- YZn in R-3m: PBEsol lattice parameter a 4.976 Å, unit-cell parameter c 6.103 Å, theoretical density 5.872 g/cm3, mean nearest-neighbour (NN) spacing 3.048 Å, mean interatomic distance between zinc and its 8 nearest neighbouring atoms 3.049 Å
- hexagonal Sn2Cu3Pd3 in P-6m2: PBEsol elastic stiffness constant C33 253.7 GPa, elastic stiffness constant C44 51.14 GPa, Poisson's ratio (Voigt–Reuss–Hill average) 0.359, polycrystalline longitudinal sound velocity 4.539 km s⁻¹, polycrystalline transverse sound velocity 2.128 km s⁻¹, ΘD (elastic) 289.9 K
- AlB2-type ScB2 in P6/mmm: r2SCAN V/N 10.1 Å³/atom; vs lab value: volume 10.08 Å³/atom (diffraction)
- trigonal V2CN in P3m1, in the unit cell of Nb2CN: PW91 electronic DOS in a window of about ±0.2 eV centered on the Fermi energy 1.084 states/eV per atom, average band velocity magnitude at EF 1.839 10⁵ m/s, near-EF spin polarization 24.65 %, largest on-site spin moment 1.320 Bohr magnetons
- Ag in Fm-3m: PW91 electronic DOS in a window of about ±0.4 eV centered on the Fermi energy 0.272 states/eV per atom, intraband plasma frequency ωp (isotropic average) 8.992 eV, ⟨ρλ⟩ (orientational average) 8.691 10⁻¹⁶ Ω m²; vs lab value: plasma energy 9 eV (approximate, Drude plasma energy)
- trigonal AlGaP2 in P3m1: PBEsol V/N 20.3 Å³/atom
- orthorhombic AlGaInAs3 in Imm2: PBE formation energy -0.34 eV per atom
- tetragonal AlCuRu in I4mm, in the unit cell of NiCuAl: PET-OMat-S (machine-learned potential) (remark: without LO-TO splitting) highest phonon wavenumber at q = 0 (without LO–TO splitting) 349 cm-1